DFT results

- C₆N₄ (tetracyanoethylene) [No. 14]: rev-vdW-DF2 electron effective mass 1.46 m_0
- Mn3NiSi4 [R3]: PBEsol electronic DOS in a window of about ±0.2 eV centered on the Fermi energy 0.733 states/eV per atom, DOS spin polarization near E_F 2.01 %, max. atomic spin moment m_s 0.387 μ_B
- Fe2Pd7 [P-62m]: r2SCAN electronic DOS in a window of about ±0.2 eV centered on the Fermi energy 0.588 states/eV per atom, DOS spin polarization near E_F -47.71 %, max. atomic spin moment m_s 3.409 μ_B
- ScZn5 [P6/mmm]: MACE-MPA-0 (machine-learned potential) elastic tensor component C44 57.32 GPa, Poisson's ratio (Hill) 0.230, aggregate compressional wave velocity V_P 4.821 km/s, polycrystalline shear wave velocity 2.856 km/s, Debye characteristic temperature from elastic data 374.1 K
- PbO (lead(II) oxide) [No. 129]: LDA mean atomic volume 17 Å³ per atom; vs expt.: volume 19.83 Å³/atom (295 K, diffraction)
- Rb3NbO8 [I-42m]: PBEsol enthalpy of formation -1.5 eV atom⁻¹
- alpha-nitrogen [No. 205], +1.5% shear, axes [001] and [110]: DD-r2SCANH calculated E_g^dir 14.55 eV; vs expt.: N2 (Pa-3): optical gap 8.5 eV (film, 6 K, VUV absorption)
- PbInAsSe [No. 160], same cell size and shape as CdInAsSe: PBEsol electronic DOS in a window of about ±0.2 eV centered on the Fermi energy 0.256 states/eV per atom, average v_F 4.016 10⁵ m/s
- ordered Ga₀.₅Al₁.₅BN₃ [No. 156]: rSCAN calculated E_g^dir 4.105 eV
- Pt₄CoNiCu₈ [No. 10]: r2SCAN magnetic moment 0.2 μ_B/atom
- MgZrPd₂ [No. 194]: HSE06 calculated bandgap 0.0 eV
- InCoS2 [R-3m]: PBEsol+DMFT max. long-lived d moment (PM state) 0.064 μ_B, max. instantaneous d moment 1.284 μ_B, mass enhancement m*/m 1.085